Computed values

Task: estimate the HSE06+D3(BJ) result for HfV2S3Se3 [P3m1] (on the lattice of HfSn2S3Se3).
Answer: magnetic moment 0.27 μB per atom

Task: estimate the DFT (PBEsol) result for Rb2VCl3F [Immm] (remark: not the ground state).
Answer: magnetic moment 0.43 μB per atom

Task: estimate the hybrid DFT (HSE06) result for Pt2Fe5Pd [I4/mmm] (remark: doubtful: it relaxed to a cell whose proportions differ from the given one's by over 8%).
Answer: magnetic moment 2.19 μB per atom

Q: What does DFT (PBEsol) give for VAu [P4/nmm]?
A: The magnetic moment is 0.19 μB per atom.

Q: What does hybrid DFT (HSE06) give for ZrCoNiSi2 [I-4m2] (-2% uniaxial strain along [001])?
A: The magnetic moment is 0.33 μB per atom.

Task: estimate the HSEsol result for MoTeS4 [P2/m] (+2% biaxial strain in the (100) plane).
Answer: magnetic moment 0.33 μB per atom

Task: estimate the BLYP result for Zr2CrIr [Cmmm].
Answer: magnetic moment 0.22 μB per atom

Task: estimate the BLYP result for Fe2NiPd [Cmmm] (on the lattice of Fe2PtPd).
Answer: magnetic moment 1.71 μB per atom

Task: estimate the hybrid DFT (HSE06) result for TiAu5 [Cmmm] (at 20 GPa).
Answer: magnetic moment 0.19 μB per atom

Task: estimate the HISS result for quaternary Heusler MnCoNiSn [F-43m] (+0.5% biaxial strain in the (001) plane).
Answer: magnetic moment 1.53 μB per atom
In the lab, unstrained MnCoNiSn (F-43m) shows a saturation moment per atom of 1.2 μB (5 K, magnetisation isotherm to 50 kOe).

Q: What does DFT (r2SCAN) give for Co2FeAl [Fm-3m] (-1.2% uniaxial strain along [001])?
A: The magnetic moment is 1.25 μB per atom.
As measured, unstrained Co2FeAl (Fm-3m) has a saturation moment per atom of 1.32 μB (low temperature compared to Tc, SQUID magnetometry).

Task: estimate the DFT (PBEsol) result for Fe5NiGa2 [I4/mmm] (-3% biaxial strain in the (100) plane).
Answer: magnetic moment 1.41 μB per atom

Task: estimate the MS-B86bl result for cubic Ni4N (remark: doubtful: the cells may be in different spin or electronic states, so their differences needn't come from the stated change).
Answer: magnetic moment 0.34 μB per atom

Q: What does r2SCAN+D3(BJ) give for CdI2-type VI2 [P-3m1] (+3% uniaxial strain along [1-100], other dimensions held)?
A: The magnetic moment is 1.00 μB per atom.

Q: What does DFT (r2SCAN) give for fct FePt (+3% uniaxial strain along [100], other dimensions held)?
A: The magnetic moment is 1.81 μB per atom.
Experimentally, unstrained FePt (P4/mmm) has a net moment of 1.7 μB/atom.

Task: estimate the r2SCAN+rVV10 result for CuCd2As2O8 [P-1].
Answer: magnetic moment 0.08 μB per atom